DFT results

crystal & symmetry & system & theory & remark & theoretical band gap [eV] & expt. \\
\hline
MoVSe4 & P-6m2, no. 187 & - & PBEsol+DMFT & - & 0.0 & - \\
Sr3As2O8 & R-3m, no. 166 & - & mTASK & - & 6.7 & - \\
AgMn2GaTe4 & I-42m, no. 121 & - & hybrid DFT (HSE06) & - & 2.2 & - \\
TiWZn4 & F-43m, no. 216 & - & hybrid DFT (HSE06) & - & 0.0 & - \\
TaRuPt4 & F-43m & - & PBEsol+DMFT & - & 0.0 & - \\
RuAl2 & I4/mmm & -2.25% uniaxial strain along [110] & TASK & - & 0.0 & unstrained RuAl2 (Fddd): band gap 0.3 eV (polycrystal, 95% dense, Arrhenius fit of resistivity above 500 K) \\
Ga2Sc2AlN5 & R3m, no. 160 & at 6 GPa & DD-r²SCANH & - & 2.0 & - \\
dolomite-type SrMgC2O6 & - & - & HSEsol & - & 7.0 & - \\
ordered Mg0.5Zn0.5O & R3m, no. 160 & -1.5% isotropic strain within the (0001) plane & M06-HF & - & 11.0 & Mg0.5Zn0.5O (alloy): band gap 4.5 eV (film) \\
CaLaAuCu & Amm2 & on the lattice of CaLaPdCu & hybrid DFT (HSE06) & - & 0.0 & - \\
Ti3Ru3GeSi2 & P-62m & - & hybrid DFT (HSE06) & - & 0.0 & - \\
YbMn2Sb2 & P-3m1, no. 164 & - & r²SCAN+SOC & 4f levels left out & 0.0 & band gap 0.4 eV (single crystal, thermal activation of resistance) \\
YZn2Al & R-3m, no. 166 & in the YPd2Al lattice & PBEsol+SOC & - & 0.0 & - \\
L12 TaCo3 & Pm-3m, no. 221 & - & DFT (LDA) & - & 0.0 & - \\
CuCdGaS3 & Cm, no. 8 & -3% isotropic strain within the (001) plane & DFT (r2SCAN) & - & 0.6 & - \\
In4Ge2TeS & I-4 & - & SOGGA & - & 0.0 & - \\
MgHg2ZnSeTe3 & Cm & - & hybrid DFT (HSE06) & - & 0.8 & - \\
Ga3InP3Sb & Amm2, no. 38 & - & hybrid DFT (HSE06) & - & 1.0 & - \\
GeTiO4 & Pmc21 & - & SCAN0 & - & 5.6 & - \\
TaMoRuPt & Pmmm, no. 47 & - & DFT (LDA) & - & 0.0 & - \\
BaCa2Bi2 & P-3m1, no. 164 & - & hybrid DFT (HSE06) & - & 1.6 & - \\
Sc3Pd2Cu & P4/mmm, no. 123 & - & HSE03 & - & 0.0 & - \\
ordered Hf0.75Zr0.25C & P4/mmm, no. 123 & - & DFT (r2SCAN) & - & 0.0 & - \\
V3Ru & Cmcm, no. 63 & - & r²SCAN+rVV10 & - & 0.0 & - \\